Calculated properties

compound & space group & case & method & remark & result & expt. \\
\hline
Zr$_5$C$_2$N$_3$ & R-3m & - & PET-OMAD-S (machine-learned potential) & - & lowest optical-branch frequency at the BZ center (negative for an imaginary mode) 104.6 cm⁻¹ & - \\
ZrTi3O8 & Immm & - & revTPSS & - & V/N 11.2 Å³ per atom & - \\
NaTlZn2F6 & Pmm2 & at 7.5 GPa & PBEsol & doubtful & orientationally averaged effective hole mass (harmonic average) 1.211 m0 & - \\
rock-salt PbTe & Fm-3m & at 1.5 GPa & PBEsol & - & V/N 32.4 Å³ per atom & PbTe (Fm-3m) at ambient pressure: volume 33.90 Å³/atom (diffraction) \\
AuInO3 & C2/c & -2% biaxial strain in the (010) plane & PBE & - & V/N 13.8 Å³ per atom & - \\
ordered WS$_{0.75}$Se$_{1.25}$ & Pm & under +3.6% shear between [010] and [001] & r2SCAN+rVV10 & - & orientationally averaged effective hole mass (harmonic average) 0.708 m0 & - \\
L12 FePd$_3$ & - & - & PBEsol & doubtful & mean Fermi speed 2.734 10⁵ m/s & - \\
ScNaSn intermetallic & F-43m & - & PBEsol & - & V/N 24.9 Å³ per atom & - \\
ZrHf$_2$SiO$_8$ & Cm & - & WC & - & computed smallest valence-to-conduction band gap at the same k-point 3.683 eV & - \\
ordered W$_{0.5}$Mo$_{0.5}$Si$_2$ & P2 & - & PET-OMAD-S (machine-learned potential) & - & bulk elastic modulus 208 GPa & - \\
ordered Si$_{0.5}$Ge$_{0.5}$ & P-3m1 & - & BLYP & - & lowest optical-branch frequency at the BZ center (negative for an imaginary mode) 84.14 cm⁻¹ & - \\
vanadium sulfide VS$_2$ & P-3m1 & - & PBE+D3(BJ) & - & electronic density of states near the Fermi level (within about 0.2 eV) 0.684 states/eV per atom; mean Fermi speed 3.406 10⁵ m/s & - \\